{"compound": "CuAu-ordered GaSb0.5As0.5", "space_group": "P-4m2, no. 115", "method": "PET-OMat-S (machine-learned potential)", "remark": "without LO-TO splitting", "highest optical phonon frequency at Γ [1/cm]": 231}
{"compound": "tetragonal Cd2MgSe3", "space_group": "I-4m2, no. 119", "method": "PBEsol", "remark": "without LO-TO splitting", "highest optical phonon frequency at Γ [1/cm]": 289}
{"compound": "1T-PtS2", "space_group": "P-3m1, no. 164", "system": "on the lattice of PtSe2", "method": "LDA", "remark": "without LO-TO splitting", "highest optical phonon frequency at Γ [1/cm]": 303, "lab value": "PtS2 (P-3m1): highest zone-centre phonon 343 cm⁻¹ (film, Raman)"}
{"compound": "rhombohedral LiBiO3", "space_group": "R-3, no. 148", "method": "PBE+D3", "remark": "without LO-TO splitting", "highest optical phonon frequency at Γ [1/cm]": 523}
{"compound": "cubic Ba2PbTiO6", "space_group": "Fm-3m, no. 225", "method": "MACE-MPA-0 (machine-learned potential)", "remark": "without LO-TO splitting", "highest optical phonon frequency at Γ [1/cm]": 691}
{"compound": "tetragonal BaTiO3", "space_group": "P4mm, no. 99", "system": "+1.5% biaxial strain in the (100) plane, other dimensions held", "method": "PBEsol", "remark": "without LO-TO splitting", "highest optical phonon frequency at Γ [1/cm]": 531, "lab value": "unstrained BaTiO3 (P4mm): highest zone-centre phonon 515 cm⁻¹ (single crystal, Raman)"}
{"compound": "monoclinic Co9Ag2Cu", "space_group": "Pm, no. 6", "method": "EAM (force field)", "remark": "without LO-TO splitting", "highest optical phonon frequency at Γ [1/cm]": 300}
{"compound": "rhombohedral NaSbS2", "space_group": "R-3m, no. 166", "method": "MACE-MPA-0 (machine-learned potential)", "remark": "without LO-TO splitting", "highest optical phonon frequency at Γ [1/cm]": 235}
{"compound": "Ir4GeSi3", "space_group": "R3", "method": "MACE-MPA-0 (machine-learned potential)", "remark": "without LO-TO splitting", "highest optical phonon frequency at Γ [1/cm]": 320}
{"compound": "2H-SnS2", "space_group": "P-3m1", "system": "+1.2% biaxial strain in the (0001) plane", "method": "PBE+D3(BJ)", "remark": "without LO-TO splitting", "highest optical phonon frequency at Γ [1/cm]": 326, "lab value": "unstrained SnS2 (P-3m1): highest zone-centre phonon 339 cm⁻¹ (single crystal, room-temperature far-infrared reflectivity)"}
{"compound": "HfSSe", "space_group": "P3m1", "system": "-1% uniaxial strain along [11-20]", "method": "PET-OMAD-S+D3(BJ) (machine-learned potential)", "remark": "without LO-TO splitting", "highest optical phonon frequency at Γ [1/cm]": 311}
{"compound": "rhombohedral TiWCN", "space_group": "R3m, no. 160", "method": "PET-MAD-S 1.6 (machine-learned potential)", "remark": "without LO-TO splitting", "highest optical phonon frequency at Γ [1/cm]": 663}
{"compound": "hexagonal LaCeRu2Sn2", "space_group": "P-6m2, no. 187", "method": "PET-OMat-S (machine-learned potential)", "remark": "without LO-TO splitting", "highest optical phonon frequency at Γ [1/cm]": 195}
{"compound": "MoS2", "system": "sheet, +3% uniaxial strain along a shortest lattice vector", "method": "PET-OMAD-S (machine-learned potential)", "remark": "without LO-TO splitting", "highest optical phonon frequency at Γ [1/cm]": 457}
{"compound": "GaSe", "system": "two-dimensional structure, +1.5% uniaxial strain in its plane, at right angles to a shortest lattice vector", "method": "MACE-MPA-0 (machine-learned potential)", "remark": "without LO-TO splitting", "highest optical phonon frequency at Γ [1/cm]": 279}
{"compound": "rhombohedral La2BiFeO6", "space_group": "R-3, no. 148", "method": "MACE-MPA-0 (machine-learned potential)", "remark": "without LO-TO splitting", "highest optical phonon frequency at Γ [1/cm]": 511}
{"compound": "rhombohedral ordered Cd0.4Hg0.6S0.6Se0.4", "space_group": "R3m, no. 160", "method": "Stillinger-Weber (force field)", "remark": "without LO-TO splitting", "highest optical phonon frequency at Γ [1/cm]": 358}
{"compound": "Na4VO4", "space_group": "I-4", "method": "PET-OMat-S (machine-learned potential)", "remark": "without LO-TO splitting", "highest optical phonon frequency at Γ [1/cm]": 752}
{"compound": "cubic Ba2ZrPbO6", "space_group": "Fm-3m, no. 225", "method": "optB88-vdW", "remark": "without LO-TO splitting", "highest optical phonon frequency at Γ [1/cm]": 733}
{"compound": "KH", "space_group": "Fm-3m", "method": "PBEsol", "remark": "doubtful; without LO-TO splitting", "highest optical phonon frequency at Γ [1/cm]": 470}
{"compound": "Zn2STe", "space_group": "P63mc", "method": "Stillinger-Weber (force field)", "remark": "without LO-TO splitting", "highest optical phonon frequency at Γ [1/cm]": 419}
{"compound": "hexagonal AgLiO", "space_group": "P6_3/mmc, no. 194", "method": "MACE-MPA-0 (machine-learned potential)", "remark": "without LO-TO splitting", "highest optical phonon frequency at Γ [1/cm]": 611}
{"compound": "orthorhombic Sn2Si5Ge7", "space_group": "Imm2, no. 44", "system": "Imm2 order with 29% unlike pairs", "method": "PBEsol", "remark": "without LO-TO splitting", "highest optical phonon frequency at Γ [1/cm]": 389}
{"compound": "tetragonal TiWCu2", "space_group": "P4/mmm, no. 123", "method": "MACE-MPA-0 (machine-learned potential)", "remark": "without LO-TO splitting", "highest optical phonon frequency at Γ [1/cm]": 198}